r²SCAN run on rhombohedral Ti2RhC (R-3m) finished: reflectance (450 nm) = 50 %, reflectance (550 nm) = 51 %, reflectance (633 nm) = 52 %, reflectance (650 nm) = 52 %
r²SCAN run on rhombohedral MnSc3Hf3N8 (R-3m) (remark: metallic, and in good metals electrons carry most of the heat) finished: bulk over shear modulus = 1.36, longitudinal sound speed = 7.50 km/s, transverse sound speed = 4.57 km/s, mean sound speed = 5.05 km/s, Debye temperature = 662 K, minimum lattice thermal conductivity = 1.8 W/(m K)
r²SCAN+rVV10 run on orthorhombic La2SeS (Pmmn) finished: reflectance (450 nm) = 21 %, reflectance (550 nm) = 19 %, reflectance (633 nm) = 54 %, reflectance (650 nm) = 59 %
r²SCAN+rVV10 run on monoclinic C8H10O3 (P2_1) finished: volume = 8.5 Å³ per atom [lab value: volume 9.18 Å³/atom (200 K, diffraction)]
r²SCAN run on monoclinic BaMgZn (C2/m) finished: elastic constant (C44) = 14.3 GPa, elastic constant (C55) = 6.0 GPa, elastic constant (C66) = 14.3 GPa, elastic constant (C15) = 3.6 GPa, elastic constant (C25) = 0.9 GPa, elastic constant (C35) = -6.9 GPa
r²SCAN run on tetragonal Hf4TaN4 (I4/m) finished: elastic constant (C11) = 501 GPa, elastic constant (C12) = 186 GPa, elastic constant (C13) = 122 GPa, elastic constant (C33) = 507 GPa, elastic constant (C44) = 136 GPa, elastic constant (C66) = 167 GPa
r²SCAN run on tetragonal rubidium tetrafluoroaluminate (P4/mbm) finished: hole mass (in the ab plane) = 5.0 m_e, hole mass (along c) = 5.7 m_e
r²SCAN run on hexagonal WAl5 (P6_322) finished: colour CIELAB (L*) = 80, colour CIELAB (a*) = -2, colour CIELAB (b*) = 0.00, colour CIELAB (C*) = 2